Computed values

Formula & Symmetry & Case & Method & Theoretical bandgap [eV] & measured \\
\hline
MoSSe & P$\bar{6}$m2 & - & r²SCAN+rVV10 & 0.7 & MoSSe (P3m1): band gap = 1.96 eV (film, 1 layer, 13 K, scanning tunnelling spectroscopy) \\
spinel Co$_{2}$SiO$_{4}$ & - & +3% biaxial strain in the (001) plane, other dimensions held & LDA & 0.0 & - \\
HfZrO4 & Pc & - & HSE06@PBE & 5.9 & - \\
ZrSeTe & - & sheet, -2% uniaxial strain in its plane, at right angles to a shortest lattice vector & r²SCAN & 0.0 & - \\